Relaxed structures from a DFT study of Sb on Mo's site in MoTe2 (P63/mmc)

They can include metastable forms and reference structures, such as a clean host or a free molecule. Learned potentials proposed many of the starting structures, and made any amorphous part.

A periodic cell (Mo17SbTe36, charge -3), relaxed in DD-RSH-CAM:
54
Lattice="10.6266 0 0 5.3133 9.2029 0 0 0 14.1809" pbc="T T T"
Te 8.665 0.903 1.633
Te 1.934 0.911 1.681
Te 5.327 0.992 1.685
Te 10.626 4.265 1.699
Te 8.882 7.164 1.747
Te 12.391 7.18 1.704
Te 3.499 4.053 1.808
Te 7.095 4.079 1.798
Te 5.314 7.145 1.803
Mo 3.671 1.957 3.544
Mo 6.962 2.003 3.539
Sb 10.606 1.986 3.546
Mo 5.293 5.082 3.544
Mo 8.859 5.193 3.544
Mo 12.389 5.239 3.544
Mo 7.155 8.116 3.544
Mo 10.654 8.196 3.544
Mo 14.095 8.086 3.55
Te 3.499 4.054 5.28
Te 7.097 4.076 5.282
Te 5.317 7.142 5.293
Te 8.882 7.163 5.342
Te 1.94 0.907 5.403
Te 5.336 0.99 5.401
Te 10.624 4.259 5.394
Te 12.388 7.171 5.388
Te 8.665 0.905 5.454
Te 5.312 5.1 8.842
Te 14.172 8.169 8.848
Te 3.543 2.031 8.857
Te 7.083 2.031 8.86
Te 10.625 2.035 8.857
Te 8.853 5.098 8.854
Te 12.395 5.096 8.856
Te 7.078 8.158 8.854
Te 10.623 8.173 8.858
Mo 1.776 1.008 10.632
Mo 5.313 1.019 10.644
Mo 8.86 1.01 10.636
Mo 3.551 4.08 10.637
Mo 7.079 4.086 10.634
Mo 10.625 4.085 10.642
Mo 5.312 7.137 10.638
Mo 8.856 7.144 10.636
Mo 12.405 7.148 10.63
Te 3.536 2.03 12.421
Te 7.09 2.033 12.421
Te 10.627 2.029 12.417
Te 5.314 5.097 12.431
Te 8.846 5.098 12.421
Te 12.399 5.102 12.414
Te 7.081 8.164 12.416
Te 10.628 8.162 12.416
Te 14.168 8.166 12.416

A periodic cell (Mo17SbTe36, charge +1, net moment 4 μB), relaxed in DD-RSH-CAM with forces of up to 0.12 eV/Å left:
54
Lattice="10.6266 0 0 5.3133 9.2029 0 0 0 14.1809" pbc="T T T"
Te 1.964 0.822 1.66
Te 5.318 0.999 1.664
Te 10.565 4.367 1.654
Te 8.924 7.205 1.681
Te 12.384 7.195 1.676
Te 8.739 0.957 1.83
Te 3.509 4.075 1.808
Te 7.096 4.085 1.793
Te 5.322 7.144 1.781
Mo 3.656 1.971 3.547
Mo 6.923 2.013 3.545
Mo 5.307 5.099 3.547
Mo 8.816 5.286 3.546
Mo 12.396 5.26 3.548
Mo 14.093 8.049 3.547
Mo 7.183 8.055 3.547
Mo 10.676 8.224 3.546
Sb 11.07 2.321 3.554
Te 8.741 0.96 5.259
Te 3.51 4.073 5.287
Te 7.096 4.083 5.299
Te 5.322 7.144 5.313
Te 1.97 0.82 5.436
Te 5.322 0.998 5.428
Te 10.563 4.369 5.443
Te 8.926 7.203 5.412
Te 12.386 7.196 5.418
Te 3.547 2.049 8.862
Te 7.092 2.046 8.858
Te 10.63 2.047 8.855
Te 5.314 5.112 8.853
Te 8.854 5.113 8.864
Te 12.404 5.115 8.86
Te 7.083 8.177 8.864
Te 10.633 8.186 8.863
Te 14.176 8.188 8.856
Mo 1.776 1.031 10.632
Mo 5.326 1.032 10.634
Mo 8.868 1.031 10.633
Mo 3.553 4.098 10.633
Mo 7.085 4.095 10.633
Mo 10.635 4.093 10.632
Mo 5.317 7.157 10.633
Mo 8.865 7.165 10.632
Mo 12.411 7.167 10.632
Te 3.546 2.048 12.405
Te 7.094 2.046 12.41
Te 10.63 2.047 12.41
Te 5.314 5.111 12.413
Te 8.854 5.112 12.401
Te 12.403 5.115 12.403
Te 7.085 8.178 12.402
Te 10.634 8.182 12.402
Te 14.175 8.186 12.408

A periodic cell (Mo17SbTe36, charge +1, net moment 2 μB), relaxed in DD-RSH-CAM:
54
Lattice="10.6266 0 0 5.3133 9.2029 0 0 0 14.1809" pbc="T T T"
Te 1.951 0.798 1.668
Te 5.308 1.001 1.68
Te 10.519 4.37 1.664
Te 8.903 7.193 1.658
Te 12.367 7.17 1.695
Te 3.529 4.085 1.793
Te 7.086 4.085 1.78
Te 5.31 7.147 1.774
Te 8.824 0.995 1.911
Mo 3.636 1.98 3.545
Mo 6.935 2.013 3.542
Sb 11.303 2.446 3.548
Mo 5.335 5.12 3.545
Mo 12.38 5.217 3.546
Mo 8.793 5.294 3.548
Mo 7.201 8.029 3.544
Mo 14.081 8.058 3.543
Mo 10.617 8.191 3.545
Te 8.832 1 5.164
Te 3.53 4.083 5.298
Te 7.086 4.082 5.31
Te 5.309 7.148 5.315
Te 1.958 0.795 5.423
Te 5.31 1.001 5.407
Te 10.521 4.369 5.433
Te 8.903 7.195 5.433
Te 12.37 7.172 5.394
Te 3.542 2.046 8.861
Te 7.09 2.041 8.857
Te 10.625 2.044 8.856
Te 5.31 5.11 8.857
Te 8.853 5.109 8.867
Te 12.399 5.112 8.861
Te 7.077 8.178 8.869
Te 10.629 8.182 8.868
Te 14.169 8.186 8.856
Mo 1.772 1.031 10.635
Mo 5.32 1.031 10.635
Mo 8.863 1.028 10.635
Mo 3.547 4.094 10.635
Mo 7.082 4.089 10.634
Mo 10.633 4.091 10.635
Mo 5.31 7.158 10.636
Mo 8.859 7.163 10.635
Mo 12.407 7.162 10.636
Te 3.542 2.046 12.409
Te 7.09 2.041 12.414
Te 10.625 2.045 12.414
Te 5.31 5.109 12.413
Te 8.851 5.109 12.4
Te 12.399 5.112 12.408
Te 7.079 8.18 12.403
Te 10.629 8.182 12.402
Te 14.169 8.186 12.413

A periodic cell (Mo17SbTe36, charge -1, net moment 2 μB), relaxed in DD-RSH-CAM:
54
Lattice="10.6266 0 0 5.3133 9.2029 0 0 0 14.1809" pbc="T T T"
Te 1.943 0.838 1.641
Te 10.555 4.345 1.638
Te 5.304 1.003 1.694
Te 8.897 7.192 1.661
Te 12.372 7.171 1.71
Te 8.77 0.97 1.783
Te 3.508 4.073 1.804
Te 7.094 4.071 1.795
Te 5.3 7.164 1.792
Mo 3.62 1.98 3.542
Mo 6.949 1.985 3.539
Sb 11.05 2.303 3.543
Mo 5.313 5.109 3.542
Mo 12.373 5.205 3.543
Mo 8.806 5.291 3.542
Mo 7.199 8.044 3.543
Mo 14.064 8.093 3.544
Mo 10.622 8.195 3.542
Te 8.771 0.971 5.299
Te 3.509 4.072 5.28
Te 7.095 4.069 5.286
Te 5.3 7.163 5.294
Te 1.947 0.837 5.442
Te 5.307 1.002 5.389
Te 10.553 4.343 5.45
Te 8.898 7.19 5.423
Te 12.371 7.169 5.376
Te 14.161 8.18 8.848
Te 3.535 2.042 8.856
Te 7.078 2.037 8.851
Te 10.618 2.04 8.856
Te 5.303 5.107 8.852
Te 8.843 5.106 8.859
Te 12.391 5.107 8.854
Te 7.071 8.173 8.86
Te 10.619 8.179 8.859
Mo 1.769 1.021 10.632
Mo 5.311 1.027 10.634
Mo 8.85 1.02 10.632
Mo 3.539 4.089 10.632
Mo 7.077 4.085 10.631
Mo 10.623 4.093 10.632
Mo 5.304 7.155 10.633
Mo 8.849 7.156 10.632
Mo 12.399 7.157 10.629
Te 3.533 2.041 12.41
Te 7.08 2.037 12.415
Te 10.618 2.04 12.408
Te 5.304 5.106 12.412
Te 8.842 5.105 12.404
Te 12.392 5.109 12.407
Te 7.072 8.173 12.405
Te 10.621 8.174 12.404
Te 14.159 8.178 12.413

A periodic cell (Mo17SbTe36, net moment 1 μB), relaxed in DD-RSH-CAM:
54
Lattice="10.6266 0 0 5.3133 9.2029 0 0 0 14.1809" pbc="T T T"
Te 1.959 0.814 1.628
Te 10.546 4.367 1.625
Te 5.307 0.999 1.688
Te 8.909 7.197 1.673
Te 12.37 7.174 1.7
Te 3.524 4.083 1.808
Te 7.095 4.082 1.791
Te 5.312 7.158 1.787
Te 8.796 0.982 1.88
Mo 3.624 1.981 3.547
Mo 6.938 2.011 3.549
Sb 11.234 2.407 3.545
Mo 5.328 5.116 3.548
Mo 12.378 5.212 3.548
Mo 8.807 5.284 3.547
Mo 7.198 8.045 3.549
Mo 10.642 8.203 3.548
Mo 14.079 8.065 3.55
Te 8.793 0.981 5.222
Te 3.523 4.081 5.288
Te 7.096 4.082 5.305
Te 5.313 7.156 5.311
Te 5.304 0.998 5.408
Te 8.91 7.193 5.422
Te 12.37 7.171 5.398
Te 1.96 0.815 5.465
Te 10.544 4.361 5.47
Te 3.545 2.048 8.859
Te 7.089 2.042 8.855
Te 10.628 2.046 8.854
Te 5.312 5.111 8.85
Te 8.851 5.111 8.863
Te 12.401 5.113 8.857
Te 7.079 8.177 8.863
Te 10.629 8.184 8.859
Te 14.171 8.186 8.853
Mo 1.775 1.029 10.632
Mo 5.322 1.029 10.633
Mo 8.865 1.029 10.632
Mo 3.55 4.096 10.632
Mo 7.083 4.092 10.632
Mo 10.633 4.094 10.632
Mo 5.313 7.157 10.632
Mo 8.861 7.163 10.631
Mo 12.406 7.165 10.63
Te 3.543 2.047 12.407
Te 7.091 2.042 12.41
Te 10.628 2.046 12.41
Te 5.312 5.111 12.413
Te 8.85 5.11 12.4
Te 12.402 5.114 12.404
Te 7.08 8.177 12.401
Te 10.631 8.181 12.404
Te 14.17 8.185 12.408
